Computed values

Task: estimate the r²SCAN+U result for Na2Ni3O5 [P-1] (remark: the magnetic order is undecided).
Answer: maximum on-site magnetic moment 1.48 Bohr magnetons and energy of the lowest non-ferromagnetic order relative to the ferromagnetic state -1 meV per magnetic atom

Task: estimate the HSE06 hybrid DFT result for MgZrO3 [R3c].
Answer: lattice contribution to the a-axis thermal conductivity at room temperature (HSE06 + BTE) 9.90 W/m-K, κ_L along b at room temperature (BTE, HSE06) 9.90 W/m-K, BTE-predicted c-direction phonon thermal conductivity κ_ph at room temperature in HSE06 11.12 W/m-K, Λ_50 at room temperature (phonon BTE, HSE06) 47.2 nm, average lattice thermal conductivity without isotope scattering at room temperature from the Boltzmann transport equation using HSE06 10.45 W/m-K and HSE06-BTE ratio of four-phonon to total scattering for heat-conducting modes at room temperature 3.6 %

Q: What does r2SCAN meta-GGA give for KCa3Pd8 [R3m]?
A: The formation energy per atom is -0.57 eV per atom.

Task: estimate the r2SCAN meta-GGA result for AgAlTe2 [P-4m2].
Answer: bulk elastic modulus 48 GPa

Task: estimate the Boltzmann equation in r²SCAN result for SrZrP2 [R-3m] (remark: without scattering by electrons; metallic, and in good metals electrons carry most of the heat; the lattice part leaves out scattering by electrons, so may be too high).
Answer: ratio of maximum to minimum directional lattice thermal conductivity at room temperature from the Boltzmann transport equation with the r2SCAN functional 1.02, lowest directional κ_L at room temperature (r2SCAN, phonon BTE) 9.07 W/m-K and lattice thermal conductivity (κ_xx + κ_yy + κ_zz)/3 at room temperature in r2SCAN 9.2 W/m-K

Q: What does r2SCAN meta-GGA give for AlZr3N2 [P63/mmc]?
A: The superconducting gap variation over the Fermi surface (r2SCAN) is 33 %, the clean-limit coherence length (r2SCAN) is 217 nm, the clean-limit London penetration depth (r2SCAN) is 88 nm, the electron–phonon coupling constant times mean square phonon energy in r2SCAN is 604 meV², the Allen-Dynes logarithmic average frequency ω_ln calculated with the r2SCAN functional is 27.8 meV and the depairing critical current density in the clean limit is 6 MA/cm².

Task: estimate the DD-r²SCANH with spin-orbit coupling result for Ruddlesden–Popper Sr3Ti2O7.
Answer: calculated bandgap 4.08 eV
In experiments on it, the optical gap is 3.22 eV (taken as an indirect gap, at an unstated temperature, by photocurrent spectroscopy).

Task: estimate the r2SCAN meta-GGA result for Ag2Au9In [C2/m].
Answer: cell volume per atom 17.8 Å3/atom

Task: estimate the HSE06 hybrid DFT result for La2Sn2O7 [P2_1/c].
Answer: calculated bandgap 3.60 eV
In the lab, La2Sn2O7 (pyrochlore, Fd-3m) shows a band gap of 4.3 eV.

Q: What does r2SCAN meta-GGA give for TiCu2P [I4_1/amd]?
A: The net magnetization is 0.00 Bohr magnetons per atom.

Q: What does r2SCAN meta-GGA give for the (103) surface plane of ScZr2N2 [Immm]?
A: The surface energy γ is 1.46 J/m^2.

Task: estimate the r²SCAN+D4 result for AgAu5Si [P4/mmm].
Answer: formation energy per atom -0.03 eV per atom

Q: What does an optimally tuned hybrid (PBE-based) give for Sr2ZnGe2O7 [P-42_1m]?
A: The tuned short-range exact-exchange admixture is 29.3 % and the spread of the Wannier function used for tuning is 1.07 Å².

Q: What does r2SCAN meta-GGA give for Sr2PtN2 [I4/mmm]?
A: The calculated direct gap E_g^dir is 0.49 eV.

Task: estimate the r²SCAN+U result for ZnV3O8 [Iba2].
Answer: Λ_50 (r2SCAN+U phonon BTE, 300 K) 18.9 nm and four-phonon contribution to the total scattering rate of heat-carrying phonons at room temperature (BTE, r2SCAN+U) 18.2 %

Task: estimate the r2SCAN meta-GGA result for Y4ZrN5 [I4/m].
Answer: 633 nm reflectivity contrast between light polarizations 1 points and redness minus yellowness (a* − b*) 11.9

Task: estimate the r²SCAN+rVV10 result for Lu7Ni2Te2 [Imm2].
Answer: shear modulus 38 GPa and tensile modulus 97 GPa

Task: estimate the Boltzmann equation in PBEsol result for Ag2MgGeSe4 [I-4] (temperature: 300).
Answer: mean κ_L at room temperature (BTE, PBEsol) 0.58 W/m-K, lattice thermal conductivity along the least conductive direction at room temperature (BTE, PBEsol) 0.52 W/m-K, max/min anisotropy ratio of κ_lat at room temperature from Boltzmann transport calculations using the PBEsol functional 1.18, mean relative phonon linewidth at room temperature (BTE, PBEsol) 6.05 % and interband tunnelling share of κ_lat at room temperature (Boltzmann equation, PBEsol functional) 21.16 %

Task: estimate the r2SCAN meta-GGA result for LiYSiO4 [P2_1/c].
Answer: formation energy per atom -3.27 eV per atom

Task: estimate the r2SCAN meta-GGA result for In3Se2S2 [C2/m].
Answer: transport spin polarization (negative if minority spins dominate) 0.00 %, ħω_p (minimum over directions) 1.67 eV, ω_p (maximum over directions) 4.03 eV, resistivity scaling figure of merit ρ_0 × λ 34.1 10⁻¹⁶ Ω m², resistivity–mean free path product along the most favorable axis 24.8 10⁻¹⁶ Ω m² and worst-axis ρλ product 133.4 10⁻¹⁶ Ω m²

Task: estimate the r²SCAN+rVV10 result for PbS3 [P2_1/m].
Answer: shear modulus 12 GPa and tensile modulus 29 GPa

Q: What does HSE06 hybrid DFT give for zinc-blende CdTe [F-43m]?
A: The calculated direct gap E_g^dir is 1.57 eV.
Experiment gives it a band gap of 1.45 eV (298 K).

Q: What does r²SCAN+rVV10 give for Cu2InBSe4 [I-4]?
A: The crystal density is 5.81 g/cm^3, the decomposition energy (negative if stable) is 44 meV atom⁻¹ and the cohesive energy is 3.84 eV per atom.

Q: What does r2SCAN meta-GGA give for the (010) surface plane of Ag2HgSiSe3S [Cm]?
A: The surface energy γ is 0.32 J/m^2.

Task: estimate the Meep, on r²SCAN result for Laves phase Mg2Cu3Si.
Answer: wire-grid PER at 193 nm 9.6 dB and optical transmission through the wire-grid polarizer (WGP) at 193 nm 25 %

Q: What does r²SCAN+rVV10 give for the (100) surface plane of ordered MgTe0.75Se0.25 [Pmn2_1]?
A: The surface energy γ is 0.47 J/m^2.

Task: estimate the r2SCAN meta-GGA result for Ta2Co [I4/mcm].
Answer: Allen-Dynes logarithmic average frequency ω_ln calculated with the r2SCAN functional 14.8 meV, clean-limit London penetration depth (r2SCAN) 67 nm, clean-limit coherence length (r2SCAN) 186 nm, superconducting gap variation over the Fermi surface (r2SCAN) 43 % and electron–phonon coupling constant times mean square phonon energy in r2SCAN 174 meV²

Q: What does DD-r²SCANH with spin-orbit coupling give for ordered Mg0.75Zn0.25Te [I-42m]?
A: The calculated bandgap is 3.36 eV.

Task: estimate the r2SCAN meta-GGA result for the (01-15) surface plane of CaSc3Ni8 [R3m] (spin polarization neglected).
Answer: surface energy γ 1.80 J/m^2

Q: What does r²SCAN+U give for Ca4CoO6 [R-3c]?
A: The maximum on-site magnetic moment is 1.06 Bohr magnetons, the magnetization is 0.00 T and the energy of the lowest non-ferromagnetic order relative to the ferromagnetic state is -1 meV per magnetic atom.

Q: What does r2SCAN meta-GGA give for CaAgSb [Pnma]?
A: The highest Γ-point phonon frequency without LO–TO splitting is 211 1/cm.

Q: What does ensemble Monte Carlo (on r²SCAN's valleys corrected by HSE06) give for stannite Cu2BeSnS4?
A: The relative decrease in electron velocity between the peak-velocity field and twice that field is 9 %, the electron v_d,max is 1.15 10⁷ cm/s, the E-field to attain 90% of max. electron velocity is 23 kV/cm, the μ_e along the field (Monte Carlo) is 850 cm2/V·s, the average carrier energy for electrons under a 100 kV/cm applied field is 0.197 eV and the electron ⟨v⟩ over the first 50 nm travelled at F = 100 kV/cm is 1.26 10⁷ cm/s.